Calculated properties

Calculations on LiBS2 (I-42d) with rev-vdW-DF2 yield an effective mass of electrons of 0.42 m0.
Calculations on LaPtAs (I41md) (+3% equibiaxial strain in (110)) with PBEsol (remark: without LO-TO splitting) yield a highest-frequency Γ mode without LO–TO splitting of 219 cm^-1.
Calculations on NS (P21/c) with PET-OMat-S+D3(BJ) (machine-learned potential) (remark: without LO-TO splitting) yield a highest-frequency Γ mode without LO–TO splitting of 976 cm^-1.
Calculations on In3GaAl2N6 (P3m1) (-1.2% equibiaxial strain in (0001)) with r2SCAN yield a lowest zone-center optical phonon frequency (negative if imaginary) of 53.09 cm^-1.
With PBEsol, we obtain for double perovskite Ba2MgMoO6 a polycrystalline shear modulus in the Voigt-Reuss-Hill approximation of 81.53 GPa, a VRH-averaged elastic modulus E of 203.7 GPa, a C11 of 224.9 GPa, a C12 of 90.44 GPa and a C44 of 92.75 GPa.
With PET-MAD-S 1.6 (machine-learned potential), we obtain for CsRbCaFI3 (Imm2) a lowest zone-center optical phonon frequency (negative if imaginary) of 21.53 cm^-1.
With PBEsol+SOC, we obtain for CdCoOS (P4/nmm) a density of states within about 0.2 eV of the Fermi energy of 0.634 states/eV per atom, a highest spin magnetic moment among all atomic sites of 0.714 Bohr magnetons and a maximum magnitude of the site-projected orbital moment of 0.027 Bohr magnetons.
With PBEsol, we obtain for Ba4CaSe5 (R-3m) (shear strain of +3.38% between the [0001] and [1-100] directions) a mean NN distance of 3.138 angstrom, a minimum distance from Se to its nearest neighbors of 2.991 angstrom and a maximum first-shell bond length around selenium of 3.276 angstrom.
Calculations on Mo2SSe2Te (P3m1) with rVV10 yield a lowest zone-center optical phonon frequency (negative if imaginary) of 22.56 cm^-1.
Calculations on PdPtAuCu2 (Cm) (under 2.5 GPa) with EAM (force field) yield a volume per atom of 13.6 A^3/atom.
With HISS+SOC, we obtain for Sc2BaSnO6 (R3) a calculated energy gap of 5.46 eV.
With HSE06, we obtain for YPt2In (Fm-3m) (using the ScPt2In cell parameters) a calculated energy gap of 0.00 eV.
With MACE-MPA-0+D3(BJ) (machine-learned potential), we obtain for CTe2 (Pa-3) a lowest zone-center optical phonon frequency (negative if imaginary) of -58.81 cm^-1.
With LDA, we obtain for rock-salt ScN (+4.5% strain along [111], no Poisson relaxation) (remark: without LO-TO splitting) a highest-frequency Γ mode without LO–TO splitting of 281 cm^-1. Experiment gives ScN (Fm-3m) a highest zone-centre phonon of 340.7 cm⁻¹ (film, spectroscopic ellipsometry).
With PBEsol, we obtain for Rb6Au4BrCl (I4/mmm) a volume per atom of 32.4 A^3/atom.
Calculations on NaLaSe2 (R-3m) with PBEsol+D3(BJ) yield a calculated energy gap of 1.86 eV.